Computed values

crystal & space group & system & functional & remark & result & expt. \\
\hline
orthorhombic In$_{2}$Ga$_{6}$As$_{3}$Sb$_{5}$ & Fmm2, No. 42 & neutral Ga-on-In antisite defect (GaIn), vs. pure elements, 32 atoms/cell & DFT (PBEsol) & - & E$_{form}$ -0.13 eV & - \\
trigonal CsMnVCl$_{6}$ & P312, No. 149 & neutral O interstitial ($\mathrm{O_{i}}$), supercell of 27 atoms & HSE06 hybrid DFT & - & N(E) within ~0.4 eV of E$_{F}$ 0.304 states/eV per atom; near-E$_{F}$ spin polarization 100 %; net spin magnetic moment per cell 19 μ_B; largest single-site spin moment (m$_{max}$) 4.596 μ_B & - \\
tetragonal CrPd$_{5}$Te & P4/mmm, No. 123 & P-on-Te substitution (PTe), 1 in every 4 substituted & r2SCAN+rVV10 & not the ground state; doubtful: it includes the strain energy of another functional's geometry & substitution energy E$_{sub}$ -0.47 eV & - \\
Hf2TaNbGe2 & Immm & (001) surface, 22.0 Å film & vdW-DF-cx & - & N(E) within ~0.2 eV of E$_{F}$ 0.610 states/eV per atom & - \\
tetragonal ScRh$_{2}$NiB & P4/mmm, No. 123 & Ru-on-Rh substitution (RuRh), 1 in every 12 substituted & WC & - & N(E) within ~0.4 eV of E$_{F}$ 0.430 states/eV per atom & - \\
CdHg4S5 & Cm & - & HSE06 hybrid DFT & - & calculated E$_{g}$ 0.68 eV & - \\
orthorhombic Ba$_{2}$WO$_{5}$ & Pnma, No. 62 & Te-on-W substitution (TeW), 1 in every 4 substituted & TPSSh & - & calculated largest spacing between adjacent energy levels near the Fermi level 3.882 eV; calculated HOMO-LUMO energy gap ΔE$_{HL}$ 3.882 eV & undoped Ba2WO5 (Pnma): band gap 3.9 eV (powder, UV-vis diffuse reflectance) \\
tetragonal Mg$_{2}$WPd$_{9}$ & P4/mmm, No. 123 & - & HISS & - & N(E) within ~0.4 eV of E$_{F}$ 0.312 states/eV per atom & - \\